Calculated properties

1. Ge₂Mn₂Np [#139]: DFT-HSE06 (remark: not the ground state) calculated energy band gap 0.00 eV
2. Cr₃W₂ [#12]: DFT-HSE06 formation energy from the elements 0.71 eV atom⁻¹
3. SSnU [#129]: MACE-MPA-0 (machine-learned potential) bulk modulus 71 GPa
4. PbMgS2 [P3m1], at 8 GPa: DFT-r2SCAN relative change in volume ΔV/V_0 -13.71 %
5. BaO₆SrVZr [#216]: PET-OMat-S (machine-learned potential) (remark: without LO-TO splitting) highest Γ-point phonon frequency 774 cm⁻¹
6. coronene [#14]: HSE06+D3(BJ) volume 9.5 Å³/atom; vs experimental value: volume 9.85 Å³/atom (diffraction)
7. carbon dioxide [#136]: rVV10 electron effective mass 0.71 mₑ
8. Co2Ag3Al3 [P4/mmm]: vdW-DF-cx total magnetic moment per atom 0.09 μB per atom
9. AgAl₆CoRu₂ [#38], external pressure of 15 GPa: DFT-r2SCAN density of states within about 0.2 eV of the Fermi energy 0.337 states/eV per atom
10. HfMgN₂ [#141]: DFT-HSE06 calculated energy band gap 1.79 eV
11. AlIn₃O₈Zn₂ [#166]: DFT (LDA) electron effective mass 0.21 mₑ
12. O₆Pd₂SeTe [#8]: rVV10 calculated energy band gap 0.89 eV
13. Te2O3F2 [P-1]: r2SCANh calculated smallest direct gap 4.684 eV, median photon energy hν for optical transitions 8.254 eV
14. MnNb₅ [#123]: MS-B86bl density of states within about 0.2 eV of the Fermi energy 0.948 states/eV per atom
15. Ca₂O₃Zn [#71]: DFT-r2SCAN VRH shear modulus G 38.61 GPa, polycrystalline Young's modulus (Hill) 105.6 GPa, Poisson's ratio ν_H in the Hill approximation 0.367, longitudinal acoustic velocity (polycrystalline average) 6.508 km s⁻¹, S-wave velocity of the polycrystalline material 2.985 km s⁻¹
16. Cs2RbAsF6 [Fm-3m]: DFT-PBEsol volume 20.7 Å³/atom
17. ZrP2O6H2 [P-3m1]: HSE06+D3 volume 12.9 Å³/atom; vs experimental value: volume 12.89 Å³/atom (diffraction)
18. Ca2IrZnC [P4/mmm]: DFT (LDA) density of states within about 0.2 eV of the Fermi energy 0.445 states/eV per atom
19. manganese aluminum [#221]: DFT-r2SCAN volume 13.9 Å³/atom
20. Au₂CdGa₂La [#164]: TM (remark: doubtful: the cell isn't fully relaxed) formation energy from the elements -0.53 eV atom⁻¹
21. Hf2ZrSnS8 [P2]: HSE06+D3(BJ) calculated energy band gap 1.08 eV
22. AuF₆Ru [#166]: DFT-PBEsol (remark: without LO-TO splitting) highest Γ-point phonon frequency 609 cm⁻¹
23. Fe₂Si₂U [#139]: PET-OMat-S (machine-learned potential) VRH shear modulus G 84.73 GPa, polycrystalline Young's modulus (Hill) 218.2 GPa, elastic stiffness constant C11 242.2 GPa, elastic stiffness constant C12 180.0 GPa, elastic stiffness constant C13 97.87 GPa, elastic stiffness constant C33 306.4 GPa
24. trinickel silicide [#225]: AM05+SOC calculated energy band gap 0.00 eV; vs experimental value: Ni3Si (Pm-3m): band gap 0 eV (metallic, no gap)
25. Ga₃SbSe₄Te₂ [#8], ε_[100] = +0.8%, uniaxial: DFT-r2SCAN volume 30.0 Å³/atom
26. C₅H₉NSe₃S [#1]: HSE06+D3 (remark: doubtful: two programs disagree under rVV10) hole effective mass (harmonic mean over directions) 4.451 mₑ
27. Ga₂O₄V [#74]: DFT-r2SCAN calculated energy band gap 0.00 eV
28. CoVRhSe4 [Cm]: DFT-r2SCAN formation energy from the elements -0.61 eV atom⁻¹
29. Co₄Cu₃ [#139]: DFT-HSE06 (remark: doubtful: the run may have ended in a false, metastable or unconverged electronic or spin state) total magnetic moment per atom 1.06 μB per atom
30. Cr₂FeGaN [#123]: DFT-PBEsol volume 10.6 Å³/atom
31. BaLaN₅Ti₂ [#123]: DFT-r2SCAN bulk modulus 157 GPa
32. NaWF6 [Fm-3m]: DFT (LDA) (remark: doubtful: the average over energy may be far from the value at the Fermi level itself, and can even change the other way) density of states within about 0.2 eV of the Fermi energy 1.803 states/eV per atom